Formula  Space group  Case  observed  Method  Remark  Highest phonon wavenumber at q = 0 (without LO–TO splitting) [cm^-1]
Pt4Ir  I4/m  uniaxially strained by +1% along [110]  -  HSE  without LO-TO splitting  180
Nb2MnRu  Fm-3m  -  -  GGA-PBEsol  without LO-TO splitting  199
TiSi2C3  P3m1  at 15 GPa  -  GGA-PBEsol  without LO-TO splitting  890
Bi4Se2S  R-3m  at 4.5 GPa  -  GFN1-xTB (tight binding)  without LO-TO splitting  294
Sn2TlPtBa  Imm2  -  -  r²SCAN  without LO-TO splitting  167
Al3Co2Ag  P4/mmm  -  -  r²SCAN  without LO-TO splitting  383
InSbGeTe4  R3m  (0001) in-plane biaxial strain of -2%  -  r2SCAN+rVV10  without LO-TO splitting  179
zinc-blende AlAs  F-43m  +2% biaxial strain in the (111) plane, other dimensions held  unstrained AlAs (zinc blende, F-43m): highest zone-centre phonon 363 cm⁻¹ (Raman)  r²SCAN  without LO-TO splitting  346
Bi4Sn2ZnHg  I-4  -  -  PET-OMAD-S (machine-learned potential)  without LO-TO splitting  163
nickel metasilicate (NiSiO3)  R-3  with the lattice vectors of NiGeO3  -  HSE  without LO-TO splitting  726
Rh5Ta  Cmmm  -  -  r²SCAN  without LO-TO splitting  249
Cd3ZnSe4  R3m  at 3 GPa  -  HSE  without LO-TO splitting  236
Ru4Sr2Si2AsP  Amm2  -  -  MACE-MPA-0 (machine-learned potential)  without LO-TO splitting  361
PtCaBN  P4/nmm  -  -  GGA-PBEsol  without LO-TO splitting  1289
AuMgNaF6  P312  -  -  GGA-PBEsol  doubtful: the cells may be in different spin or electronic states, so their differences needn't come from the stated change; without LO-TO splitting  437
SrIrAs  P63/mmc  -  -  HSE12s  without LO-TO splitting  240